Simulation summary

r²SCAN+D3(BJ) predicts that HfVSe2Te2 in P-3m1 has a magnetization M of 0.21 μ_B/atom.
PET-OMat-S (machine-learned potential) gives ordered Ba<sub>0.8</sub>Ca<sub>0.2</sub>Te in R-3m a lowest optical-branch frequency at the BZ center (negative for an imaginary mode) of 33.22 cm-1, a Tr(κ<sub>L</sub>)/3 at room temperature of 2.546 W/m·K, a lattice thermal conductivity perpendicular to the c axis at room temperature of 2.509 W/m·K, a lattice thermal conductivity κ<sub>L</sub> along c at room temperature of 2.619 W/m·K and an orientation-averaged phonon thermal conductivity at room temperature for isotopically pure material of 2.580 W/m·K.
LDA (VWN) gives CdI2-type SiS2 in P-3m1 (at 4.5 GPa) a calculated energy band gap of 0.91 eV.
WC gives I<sub>6</sub>K<sub>2</sub>LiY in Fm-3m a mean atomic volume of 40.2 Å3/atom.
hybrid DFT (HSE06) predicts that ScNiAl in P63/mmc (remark: doubtful: it includes the strain energy of another functional's geometry) has an E<sub>form</sub> of -0.59 eV/atom.
rSCAN predicts that Pt2AuZn3 in P4/mmm has a mean atomic volume of 14.7 Å3/atom.
PET-OMAD-S (machine-learned potential) gives C<sub>2</sub>NbV<sub>2</sub> in R-3m a Hill shear modulus of 110.2 GPa, an isotropic Young's modulus in the Voigt–Reuss–Hill (VRH) scheme of 285.3 GPa, an elastic stiffness coefficient c<sub>11</sub> of 420.8 GPa, an elastic stiffness coefficient c<sub>12</sub> of 119.8 GPa, an elastic stiffness coefficient c<sub>13</sub> of 147.9 GPa and an elastic stiffness coefficient c<sub>33</sub> of 402.3 GPa.
r²SCAN+rVV10 gives PdB2O4 in C2/c a mean atomic volume of 8.7 Å3/atom. As measured, PdB2O4 (I-42d) has a volume of 9.24 Å³/atom (diffraction).
MS1 gives NiPtV<sub>6</sub> in Pm-3 (constrained to the Ta<sub>6</sub>NiPt lattice) an electronic density of states near the Fermi level (within about 0.2 eV) of 1.556 states/eV per atom.
PBEsol+D3 predicts that alpha-magnesium chloride in R-3m (+5.4% [1-100]/[11-20] shear strain) has a strain energy E<sub>s</sub> of 5.330 meV per atom and a shearing stress (τ) of 1.474 GPa.
rVV10 predicts that AuF<sub>6</sub>NO<sub>2</sub> in P2/m has an E<sub>form</sub> of -0.87 eV/atom.
r²SCAN+D3(BJ) gives 3R-molybdenum disulfide (+3.6% [1-100]/[0001] shear strain) a lowest optical-branch frequency at the BZ center (negative for an imaginary mode) of 287.8 cm-1.
DFT (r2SCAN) gives Zr4CB3 in P2/m a calculated energy band gap of 0.00 eV.
N12 predicts that hafnium lead carbide (Hf<sub>2</sub>PbC) in P6<sub>3</sub>/mmc ((0001) biaxial strain, ε = -1.5%) has a calculated energy band gap of 0.00 eV.
rev-vdW-DF2 gives CHfLa in Pmmn an electronic density of states near the Fermi level (within about 0.2 eV) of 0.919 states/eV per atom.
DFT (r2SCAN) predicts that InSTl in Cmcm (constrained to the KInS lattice) has a mean distance to the closest neighbouring atom of 2.762 Å and a mean Tl-site bond distance (CN = 4) of 3.161 Å.
hybrid DFT (HSE06) predicts that AlHfSc<sub>2</sub> in P4/mmm has an electronic density of states near the Fermi level (within about 0.2 eV) of 0.690 states/eV per atom and an average electron speed at the Fermi level of 3.826 10⁵ m/s.
DFT (PBEsol) gives Ca4Bi2O in I4/mmm (+2.25% shear strain between [001] and [110]) a lowest optical-branch frequency at the BZ center (negative for an imaginary mode) of 59.59 cm-1.
DFT-LDA predicts that BrPTe in P3m1 (remark: without LO-TO splitting) has a highest phonon wavenumber at q = 0 (without LO–TO splitting) of 338 cm-1.
PET-MAD-S 1.6 (machine-learned potential) gives α-Sn in Fd-3m (+4.5% biaxial strain in the (001) plane, other dimensions held) a strain energy E<sub>s</sub> of 34.16 meV per atom and an average in-plane stress (tensile positive) of 3.158 GPa.
optB86b-vdW predicts that S<sub>7</sub>Sn<sub>3</sub>TeV in P3m1 has a calculated energy band gap of 0.00 eV.
DFT (r2SCAN) gives 4H-zinc sulfide in P6<sub>3</sub>mc (under uniaxial strain of -2% in the [11-20] direction) an avg. transverse strain ε<sub>T</sub> of 0.573 %.
DFT (r2SCAN) predicts that Si<sub>5</sub>Sr<sub>3</sub> in P-62m has a ρ(300 K) of 83.7 μΩ·cm.
hybrid DFT (HSE06) gives Be<sub>3</sub>Mg<sub>2</sub>STe<sub>4</sub> in R3m a calculated energy band gap of 2.12 eV.